monoclinic Pd2(OH)F3 (space group P21)
functional: r²SCAN
largest atom-resolved magnetic moment: 1.31 μ_B
J_s: 0.00 T
energy by which FM order is favored over the best competing order: -110 meV per magnetic atom

perovskite CaMnO3 (space group Pnma), pH: 7
functional: a Pourbaix diagram (r2SCAN, with tabulated energies of ions and oxides)
Gibbs free energy relative to the stable Pourbaix phases at 1.23 V and pH 7: 0.16 eV atom⁻¹
fraction of non-O, non-H atoms dissolved or released as gas at pH 7 and 1.23 V: 50 %
volume ratio of oxygen-containing solid products to the parent phase at pH 7 and 1.23 V: 0.5

rhombohedral YPaO4 (space group R-3m)
functional: an optimally tuned hybrid with spin-orbit coupling
computed band gap: 5.31 eV

orthorhombic Mo3Mn3B8 (space group Pmm2)
functional: r²SCAN
density ρ: 7.21 g/cm^3
decomposition energy (negative if stable): 26 meV atom⁻¹
energy of cohesion: 5.88 eV atom⁻¹
Fermi-level density of states: 0.33 per eV per atom